{"formula": "CaZnP", "sg": "C2/m, #12", "case": "+3% uniaxial strain along [010], other dimensions held", "xc": "GW (G₀W₀@r2SCAN)", "calculated E_gap [eV]": 1.20}
{"formula": "LaLiBi2", "sg": "P4/nmm, #129", "xc": "WC", "calculated E_gap [eV]": 0.00}
{"formula": "Ca4SSe3", "sg": "P4/mmm, #123", "xc": "HSE", "calculated E_gap [eV]": 3.07}
{"formula": "Ir3ZnGa2", "sg": "P4/mmm, #123", "xc": "HSE", "calculated E_gap [eV]": 0.00}
{"formula": "BaSiTeO6", "sg": "P-6c2, #188", "xc": "DD-r2SCANH", "calculated E_gap [eV]": 6.86}
{"formula": "In2Al3As4Bi", "sg": "R3m, #160", "xc": "PBE0", "calculated E_gap [eV]": 0.99}
{"formula": "TaNbRu", "sg": "Fmm2, #42", "xc": "r²SCAN", "calculated E_gap [eV]": 0.00}
{"formula": "Ga2AlPSb2", "sg": "P3m1, #156", "case": "+1% biaxial strain in the (10-10) plane", "xc": "HISS", "remark": "doubtful", "calculated E_gap [eV]": 0.33}
{"formula": "CsAlBiH", "sg": "P3m1, #156", "xc": "HSE", "calculated E_gap [eV]": 1.13}
{"formula": "Hf2C", "sg": "R-3m, #166", "xc": "mBEEF", "calculated E_gap [eV]": 0.00}
{"formula": "Ba2ZnP2", "sg": "Ibam, #72", "xc": "DD-RSH-CAM", "calculated E_gap [eV]": 1.38}
{"formula": "LaPt4Zn2", "sg": "I4/mmm, #139", "xc": "r2SCAN+rVV10", "calculated E_gap [eV]": 0.00}
{"formula": "InGaSe2", "sg": "C2/c, #15", "xc": "MN15-L", "calculated E_gap [eV]": 0.16}
{"formula": "SrPb2Se3", "sg": "P-3m1", "xc": "SCAN+rVV10", "calculated E_gap [eV]": 1.22}
{"formula": "Rb2SiGeH6", "sg": "Pm", "xc": "HSE", "calculated E_gap [eV]": 3.02}
{"formula": "MgZn3Te4", "sg": "P-4m2, #115", "xc": "HSE", "calculated E_gap [eV]": 2.32, "expt.": "MgZn3Te4 (alloy, F-43m): band gap = 2.4 eV (UV-vis-NIR transmittance)"}